| Formula | Space group | System | Method | Remark | Result | expt. |
|---|---|---|---|---|---|---|
| orthorhombic MoSi$_{8}$W$_{3}$ | Cmmm | (010) biaxial strain, ε = +3.6% | DFT-r2SCAN | - | density of states within about 0.4 eV of the Fermi level 0.121 states/eV per atom; energy relative to the unstrained cell 52.43 meV/atom; mean in-plane stress, positive in tension 16.28 GPa | - |
| Ga6TeSSe | Cm | - | DFT-PBEsol | - | mean distance from the Ga site to its first shell of neighbours 2.919 Å | - |
| MnGe | P213 | - | DFT-r2SCAN | - | density of states within about 0.2 eV of the Fermi level 0.412 states/eV per atom; spin polarisation near the Fermi level -13.92 %; largest spin moment on one atom 2.521 μB | ordered moment = 1.81 μB (for Mn, in a model of a helix of constant moment, at 1.8 K, by neutron diffraction, on a powder) |
| YLu2Sc3Pd6 | Immm | -0.5% uniaxial strain along [001] | HISS | - | calculated band gap 0.0 eV | - |
| cubic AlCa$_{2}$O$_{6}$Ta | Fm-3m | in the Sr$_{2}$AlTaO$_{6}$ lattice | DFT-HSE06 | - | calculated band gap 5.1 eV | - |
| rhombohedral Al$_{2}$Mg$_{3}$S$_{6}$ | R3 | in the Mg$_{3}$Al$_{2}$Se$_{6}$ lattice | DFT-HSE06 | - | bulk modulus 28 GPa | - |
| Sc4STe5 | C2/m | - | MACE-MPA-0 (machine-learned potential) | without LO-TO splitting | top optical phonon 258 cm-1 | - |
| monoclinic LiO$_{2}$Sb | P2$_{1}$/m | - | rev-vdW-DF2 | - | calculated band gap 3.1 eV | - |
| monoclinic Te$_{8}$TiWZr$_{2}$ | C2/m | - | DFT-HSE06 | - | density of states within about 0.4 eV of the Fermi level 0.402 states/eV per atom | - |
| Nb6Mo | R-3 | - | DFT-r2SCAN | - | density of states within about 0.2 eV of the Fermi level 1.170 states/eV per atom | - |
| tetragonal Si$_{4}$Ta$_{5}$V | P4/m | - | DFT-r2SCAN | - | volume 15 Å³/atom | - |
| orthorhombic Cd$_{3}$Mg$_{2}$Se$_{4}$Te | Imm2 | - | DFT-PBEsol | without LO-TO splitting | top optical phonon 284 cm-1 | - |
| trigonal BrCoTe | P3m1 | in the RhTeBr lattice | r2SCAN+rVV10 | - | bulk modulus 22 GPa | - |
| Ag6AsPSe8 | Pm | - | GW (G₀W₀@r2SCAN) | doubtful: the cells may differ in a second way, such as a distortion that only some of them made, so their differences needn't come from the stated change | calculated smallest direct gap 1.137 eV | - |
| NaAgZnSnS4 | I-4 | +2% biaxial strain in the (100) plane | DFT-r2SCAN | - | calculated smallest direct gap 1.301 eV | - |
| cubic PoZn | Fm-3m | - | GAM | - | density of states within about 0.2 eV of the Fermi level 0.705 states/eV per atom; mean Fermi velocity 5.778 10⁵ m/s; shear modulus (Hill average) 9.95 GPa; Young's modulus (Hill average) 26.85 GPa; energy relative to the zinc blende structure 335.4 meV/atom; Poisson's ratio (Hill average) 0.349 | - |